First-principles data

Crystal; Symmetry; System; Theory; Remark; Result; experiment
Sr2Bi3; Pnna, #52; O_i× center, 40-atom cell; r²SCAN; -; largest shift of a host atom 0.487 Å; -
Ta5Sb4; I4/m, #87; -; r²SCAN; -; volume 21 Å³ per atom; volume = 20.62 Å³/atom (293 K, diffraction)
Mg2Pd; I4/mcm; -; PET-OMat-S (machine-learned potential); -; "elastic constant C44 25.17 GPa; Poisson's ratio (Hill average) 0.310; longitudinal speed of sound in a polycrystal 4.539 km/s; transverse speed of sound in a polycrystal 2.381 km/s; elastic Debye temperature 295.8 K"; -
TiNbWN3; P3m1, #156; -; SCAN; -; density of states within about 0.4 eV of the Fermi level 0.277 states/eV per atom; -
In2Al3Sb5; Imm2; (100) surface, 8.9 Å film; SCAN+rVV10; -; ionization energy 5.0 eV; -
Ni8Te; I4/mmm, #139; (001) surface plane, 7.2 Å film; PBEsol; -; work function 4.9 eV; -
Cr2CoGe; F-43m, #216; -; PBEsol; "doubtful; without LO-TO splitting"; highest zone-center phonon 298 cm⁻¹; -
Ti3Nb3Pt2; R32, #155; -; vdW-DF-C09; -; calculated band gap 0.0 eV; -